First-principles data

1. MgZnO2 (P3m1), -2% uniaxial strain along [0001]: PBEsol atomic volume 12 Å³ per atom
2. Zr<sub>3</sub>Si<sub>2</sub>O<sub>10</sub> (I4/mmm), at a pressure of 1.5 GPa: PBE atomic volume 10 Å³ per atom
3. Si<sub>3</sub>GeSn<sub>2</sub> (Imm2): SCAN atomic volume 25 Å³ per atom
4. LiSbSe<sub>2</sub> (R-3m): PBE+D3 atomic volume 23 Å³ per atom
5. BVC2 (P63mc): RPBE atomic volume 9 Å³ per atom
6. BaTi<sub>3</sub>O<sub>6</sub> (P4/mmm), at a pressure of 12 GPa: PET-OMat-S (machine-learned potential) atomic volume 12 Å³ per atom
7. SnGe<sub>3</sub>Si<sub>2</sub>N<sub>8</sub> (Pm): PET-OMAD-S (machine-learned potential) atomic volume 12 Å³ per atom
8. 4H-ZnS (P63mc), +0.8% biaxial strain in the (0001) plane: Stillinger-Weber (force field) atomic volume 20 Å³ per atom [measured: unstrained ZnS (4-layer polytype, P63mc): volume = 19.81 Å³/atom (diffraction)]
9. orthorhombic Mo<sub>2</sub>C, +1.5% uniaxial strain parallel to [100]: PBE atomic volume 13 Å³ per atom
10. Ga<sub>5</sub>AlAs<sub>6</sub> (R3): PBEsol atomic volume 23 Å³ per atom
11. InGaAlN3 (Imm2), +3.6% biaxial strain in the (001) plane: PBE atomic volume 13 Å³ per atom
12. AuGaSe<sub>2</sub> (R3m): PBE atomic volume 27 Å³ per atom
13. Al6ScInN8 (R-3m), +1% biaxial strain in the (0001) plane: PBE atomic volume 10 Å³ per atom
14. ordered W<sub>0.5</sub>Mo<sub>0.5</sub>O<sub>3</sub> (P4mm): PET-MAD-S 1.6 (machine-learned potential) atomic volume 14 Å³ per atom
15. MgCoAu (Amm2), at 5 GPa: PET-OMat-S (machine-learned potential) atomic volume 15 Å³ per atom
16. Cr<sub>2</sub>FeRuN (P4/mmm), at a pressure of 1.5 GPa: r2SCAN atomic volume 11 Å³ per atom
17. Cd<sub>2</sub>Sn<sub>2</sub>S<sub>2</sub>TeSe (Pmm2): PBE atomic volume 26 Å³ per atom
18. defect chalcopyrite CdGa<sub>2</sub>Se<sub>4</sub>, -1% biaxial strain parallel to (001): PBEsol atomic volume 25 Å³ per atom [measured: unstrained CdGa2Se4 (I-4): volume = 25.28 Å³/atom (diffraction)]
19. ordered InP<sub>0.25</sub>Sb<sub>0.75</sub> (P3m1): vdW-DF2 atomic volume 38 Å³ per atom
20. LaYAl<sub>2</sub>O<sub>6</sub> (R32), +1% uniaxial strain parallel to [0001]: PBE atomic volume 11 Å³ per atom
21. BaSrHf2O6 (P4/mmm), P4/mmm order with 33% unlike pairs: SevenNet-l3i5 (machine-learned potential) atomic volume 15 Å³ per atom
22. Ge3Si (Pmn21), +0.75% uniaxial strain along [001]: Tersoff (force field) atomic volume 22 Å³ per atom
23. PtNiCu<sub>2</sub> (C2/m), at a pressure of 1.5 GPa: EAM (force field) atomic volume 12 Å³ per atom
24. SiC (P6<sub>3</sub>mc), -1% biaxial strain parallel to (0001): PBEsol atomic volume 10 Å³ per atom [measured: unstrained SiC (24-layer polytype, R3m): volume = 10.37 Å³/atom (diffraction)]
25. NaLaTa<sub>2</sub>O<sub>6</sub> (P4/mmm), +1% biaxial strain parallel to (110): PBEsol atomic volume 13 Å³ per atom
26. Ba<sub>2</sub>SnZrO<sub>6</sub> (P4/mmm): PBEsol atomic volume 14 Å³ per atom
27. ordered Hg<sub>0.5</sub>Zn<sub>0.5</sub>S (P3m1): SevenNet-l3i5 (machine-learned potential) atomic volume 24 Å³ per atom
28. B<sub>5</sub>N<sub>2</sub>P<sub>3</sub> (Imm2), +3% biaxial strain parallel to (010): PBE atomic volume 10 Å³ per atom
29. PbZrO<sub>3</sub> (Amm2): LDA atomic volume 14 Å³ per atom [measured: volume = 14.36 Å³/atom (diffraction)]
30. B2 NiAl (Pm-3m), -0.75% biaxial strain in the (001) plane: MACE-MPA-0 (machine-learned potential) atomic volume 12 Å³ per atom [measured: unstrained NiAl (Pm-3m): volume = 11.96 Å³/atom (diffraction)]
31. ordered In<sub>0.75</sub>Ga<sub>0.25</sub>Te (Pm): PBE+D3(BJ) atomic volume 34 Å³ per atom
32. Mo: PBEsol atomic volume 15 Å³ per atom [measured: volume = 15.58 Å³/atom (diffraction)]